Simulation summary

formula; symmetry; case; theory; remark; electron affinity [eV]; experiment
S4Se2Sn3; No. 2; 2D sheet, 1 layer; DFT (LDA); -; 5.46; -
gallium aluminum sulfide GaAlS3; No. 8; (010) slab, 7.2 Å film; HSE06@PBE; -; 3.75; -
delta-gallium monoselenide; -; 2D sheet, 2 layers; r2SCAN+D3(BJ); -; 3.80; GaSe (phase not stated): electron affinity 3.35 eV
LiN3Na2O6 (010); No. 44; 10.3 Å film; r2SCAN+rVV10; -; 2.71; -
hexagonal cadmium(II) telluride (11-20); -; 13.8 Å film; HSE06@PBE; -; 3.66; CdTe (zinc blende, F-43m): electron affinity 4.28 eV (300 K)
BiSbSeTe2; No. 160; 2D sheet, 1 layer; DFT (LDA); doubtful; 4.42; -
In4GaSb5; Imm2; (100) surface, 4.6 Å film; PW91; -; 3.55; -
S3SeSn2; No. 26; 2D sheet, 1 layer; revPBE+D3(BJ); doubtful; 5.34; -
zinc-blende GaP; F-43m; (110) surface, 9.7 Å film; PBEsol+D3(BJ); -; 4.32; electron affinity 3.74 eV ((110) face, photoemission ionisation energy less the band gap)
alpha-quartz beryllium difluoride (0001); No. 152; 5.3 Å film; PBE+D3; -; 2.26; -
hexagonal diamond elemental silicon (0001); No. 194; 12.7 Å film, hydrogen-capped; DFT-HSE06; -; 3.56; -
triclinic ruthenium tetraphosphide (001); -; 18.5 Å film; DFT-PBE; -; 4.71; -
3R-moly disulfide; No. 160; 2D sheet, 2 layers; r2SCAN+D3(BJ); doubtful; 4.34; MoS2 (P63/mmc): electron affinity 4 eV
Bi2Sb2S3Te3; C2/m; sheet, 2 layers; HSE06@PBE; -; 4.54; -
silicon(IV) oxide (SiO2); No. 9; (010) slab, 4.4 Å film; HSE06@PBE; -; 2.42; SiO2 (amorphous): electron affinity 0.9 eV (298 K)
tin germanide SnGe5; No. 156; (11-20) slab, 4.2 Å film, hydrogen-capped; DFT-PBE; -; 3.36; -